Calculations on CoCuSn<sub>8</sub> (C222) with r²SCAN (remark: without LO-TO splitting) yield a highest zone-center phonon frequency of 188 cm-1. With GGA-PBEsol, we obtain for ordered Cs<sub>0.5</sub>RbNa<sub>1.5</sub>As (R-3m) (remark: without LO-TO splitting) a highest zone-center phonon frequency of 270 cm-1. With r²SCAN, we obtain for RbAg3Te2 (P-3m1) (remark: without LO-TO splitting) a highest zone-center phonon frequency of 223 cm-1. Calculations on MoP<sub>2</sub> (molybdenum diphosphide) (C2/m) (3 GPa) with r²SCAN (remark: without LO-TO splitting) yield a highest zone-center phonon frequency of 481 cm-1. With DFT-LDA, we obtain for stannite Cu2HgSiTe4 (I-42m) (remark: without LO-TO splitting) a highest zone-center phonon frequency of 353 cm-1. With GGA-PBEsol, we obtain for L12 ScIr<sub>3</sub> (Pm-3m) (remark: without LO-TO splitting) a highest zone-center phonon frequency of 267 cm-1. With r2SCAN+D3(BJ), we obtain for PdO2 (P-3m1) (remark: without LO-TO splitting) a highest zone-center phonon frequency of 595 cm-1. Calculations on VRuIr2O8 (Immm) with GGA-PBEsol (remark: doubtful; without LO-TO splitting) yield a highest zone-center phonon frequency of 730 cm-1. With r²SCAN, we obtain for ordered GaP<sub>0.2</sub>Sb<sub>0.8</sub> (R3m) (remark: without LO-TO splitting) a highest zone-center phonon frequency of 345 cm-1. Calculations on BaAlF<sub>6</sub> (Fm-3m) with HSE (remark: without LO-TO splitting) yield a highest zone-center phonon frequency of 572 cm-1. With SevenNet-l3i5 (machine-learned potential), we obtain for WTiZrSnS<sub>8</sub> (P-1) (remark: without LO-TO splitting) a highest zone-center phonon frequency of 319 cm-1. Calculations on Cd5SnS5Te (P3m1) with HISS (remark: without LO-TO splitting) yield a highest zone-center phonon frequency of 269 cm-1. Calculations on Ca<sub>2</sub>La<sub>2</sub>Ru (P4/mmm) with vdW-DF-C09 (remark: without LO-TO splitting) yield a highest zone-center phonon frequency of 214 cm-1. Calculations on SO3 (P21/c) (+1% biaxial strain in the (010) plane) with r2SCAN+D3(BJ) (remark: without LO-TO splitting) yield a highest zone-center phonon frequency of 1526 cm-1. Calculations on YPtAuAg (I-4m2) with HSE (remark: without LO-TO splitting) yield a highest zone-center phonon frequency of 188 cm-1. With SG4, we obtain for Sr2AgGa (P4/mmm) (remark: without LO-TO splitting) a highest zone-center phonon frequency of 119 cm-1. With r²SCAN, we obtain for Cs<sub>2</sub>LiAg<sub>3</sub>F<sub>6</sub> (C2) (cell parameters taken from Cs<sub>2</sub>Na<sub>3</sub>LiF<sub>6</sub>) (remark: without LO-TO splitting) a highest zone-center phonon frequency of 525 cm-1. With r²SCAN, we obtain for PdSbAs (Pmn2<sub>1</sub>) (remark: without LO-TO splitting) a highest zone-center phonon frequency of 223 cm-1. With PET-OMat-S (machine-learned potential), we obtain for AlRhH6 (R-3m) (remark: without LO-TO splitting) a highest zone-center phonon frequency of 2025 cm-1. Calculations on CrTiCoSi (F-43m) with GGA-PBEsol (remark: without LO-TO splitting) yield a highest zone-center phonon frequency of 333 cm-1. Calculations on MgLaSn (P4/nmm) with GGA-PBEsol (remark: without LO-TO splitting) yield a highest zone-center phonon frequency of 239 cm-1. With r²SCAN, we obtain for SnSi<sub>4</sub>Ge<sub>2</sub>C (Cm) ((001)-plane biaxial strain: -4.5%) (remark: without LO-TO splitting) a highest zone-center phonon frequency of 773 cm-1. Calculations on YWN3 (R3c) (at 5 GPa) with r²SCAN (remark: without LO-TO splitting) yield a highest zone-center phonon frequency of 1009 cm-1. With r²SCAN, we obtain for Mg<sub>2</sub>PbSiAs<sub>4</sub> (I-4) (remark: without LO-TO splitting) a highest zone-center phonon frequency of 377 cm-1. With MACE-MPA-0 (machine-learned potential), we obtain for ordered In<sub>0.4</sub>Al<sub>0.6</sub>P (R-3m) (remark: without LO-TO splitting) a highest zone-center phonon frequency of 269 cm-1. Calculations on BeCdSeTe (Pmm2) ((100)-plane biaxial strain: +1.5%) with HSE (remark: without LO-TO splitting) yield a highest zone-center phonon frequency of 461 cm-1. Calculations on CaNbNO<sub>2</sub> (P4mm) with DFT-LDA (remark: without LO-TO splitting) yield a highest zone-center phonon frequency of 830 cm-1. In the lab, YTaO4 (P2/c) shows a highest zone-centre phonon of 818 cm⁻¹ (M' (modified monoclinic), powder, Raman-active modes only, Raman spectroscopy). Calculations on M'-yttrium orthotantalate with r²SCAN (remark: without LO-TO splitting) yield a highest zone-center phonon frequency of 815 cm-1. In the lab, RuTe2 (Pa-3) shows a highest zone-centre phonon of 247 cm⁻¹ (single crystal, 80 K, far-infrared reflectance peak). Calculations on RuTe2 (Pa-3) with GGA-PBEsol (remark: without LO-TO splitting) yield a highest zone-center phonon frequency of 237 cm-1. Calculations on hexagonal magnesium boronitride ((0001)-plane biaxial strain: +1.5%) with GGA-PBEsol (remark: without LO-TO splitting) yield a highest zone-center phonon frequency of 1798 cm-1. With MACE-MPA-0 (machine-learned potential), we obtain for TiPt3 (I4/mmm) (remark: without LO-TO splitting) a highest zone-center phonon frequency of 182 cm-1. Calculations on Cr<sub>3</sub>N (P6<sub>3</sub>22) ((0001)-plane biaxial strain: -4.5%) with GGA-PBEsol (remark: without LO-TO splitting) yield a highest zone-center phonon frequency of 789 cm-1.